VFe2 in P-3m1 | RPBE | theoretical electronic band gap: 0.00 eV
AlGa2As3 in No. 156 | PBE0@PBE | theoretical direct gap E_g,dir: 2.201 eV
NiPt2Co in No. 166 | PET-OMat-S (machine-learned potential) | elastic stiffness constant C44: 77.88 GPa | ν (Hill average): 0.300 | longitudinal wave velocity of the polycrystalline aggregate: 4.584 km s⁻¹ | transverse wave speed c_T in a polycrystalline solid: 2.449 km s⁻¹ | elastic-constant Debye temperature T_D: 341.9 K
ZrMg in P4/mmm, on the lattice of PdMg | DFT-PBE | average DOS within approximately ±0.2 eV of the Fermi level: 0.556 states/eV per atom | Fermi velocity averaged over the Fermi surface: 4.164 10⁵ m/s
GaIn2As3 in No. 119, biaxially strained by -3% in the (001) plane | PBE+D3 | energy difference ΔE with respect to the unstrained lattice: 12.94 meV/atom | half-trace of the in-plane stress tensor (compression negative): -2.626 GPa
Al3NP2 in No. 156 | DFT-PBE (remark: without LO-TO splitting) | highest Γ-point phonon frequency: 656 cm^-1
PtCo3Mn2 in No. 65 | DFT (LDA) | net magnetization: 1.51 μ_B/atom
Zn3LuPAs2 in No. 187, uniaxially strained by -0.5% along [0001] | rev-vdW-DF2 | harmonic average of the effective mass of holes over crystal directions: 0.109 mₑ | energy difference ΔE with respect to the unstrained lattice: 0.281 meV/atom | uniaxial stress σ (positive in tension): -0.716 GPa
Zn4YBa2O8 in No. 65 | DFT-PBE | formation enthalpy: -1.96 eV/atom
In6As5Sb in No. 156, -4.5% biaxial strain in (11-20), no Poisson relaxation | PET-OMat-S (machine-learned potential) | energy difference ΔE with respect to the unstrained lattice: 46.77 meV/atom | half-trace of the in-plane stress tensor (compression negative): -5.927 GPa
1T-PtSe2 | rev-vdW-DF2 | volume per atom: 20.6 Å^3/atom [expt.: volume = 20.18 Å³/atom (diffraction)]
TaZrN2 in No. 123 | SevenNet-0 (machine-learned potential) | volume per atom: 11.6 Å^3/atom
BP in No. 194, at 3 GPa | rev-vdW-DF2 | bulk modulus K: 93 GPa [expt.: BP (F-43m) at ambient pressure: bulk modulus = 175 GPa (polycrystal, 298 K)]
Cr2PBr2I in No. 25, nonmagnetic calculation | rev-vdW-DF2 | volume per atom: 21.3 Å^3/atom
rhombohedral Cr2Se3 in No. 148, biaxially strained by +2.4% in the (0001) plane | DFT-PBE | net magnetization: 1.20 μ_B/atom
Mn2ScSb2 in No. 164 | PET-OMat-S (machine-learned potential) | Voigt–Reuss–Hill shear modulus: 15.28 GPa | modulus of elasticity (Hill average): 40.32 GPa | elastic stiffness constant C11: 69.92 GPa | elastic stiffness constant C12: 24.80 GPa | elastic stiffness constant C13: 21.23 GPa | elastic stiffness constant C33: 61.26 GPa